Simulation summary

Compound & Symmetry & experimental value & Theory & Average volume per atom [Å³/atom] \\
\hline
TlAuO$_{2}$ & R$\bar{3}$m & - & r²SCAN & 16 \\
CaBiO$_{2}$Cl & P2$_{1}$/m & - & r2SCAN+rVV10 & 19 \\
Ag$_{2}$BiO$_{3}$ & Pnn2 & volume = 15.10 Å³/atom (diffraction) & r2SCAN+rVV10 & 15 \\
skutterudite LaRu$_{4}$Sb$_{12}$ & - & - & PBEsol & 23 \\
Mn$_{3}$FeGa$_{2}$ & Cm & - & r²SCAN & 14 \\
NaTlTe & Pnma & - & r2SCAN+rVV10 & 31 \\
Y$_{2}$Cu$_{3}$ & Cmce & - & r²SCAN & 19 \\
ZnGaON & Pca2$_{1}$ & - & r²SCAN & 12 \\
Mg2Rh5ZnB2 & P4/mbm & - & r²SCAN & 13 \\
La3Sb2S & Fddd & - & r2SCAN+rVV10 & 32 \\
Mg3Ga3N5 & P-1 & - & r²SCAN & 12 \\
CaMg12 & I4/mmm & - & r²SCAN & 24 \\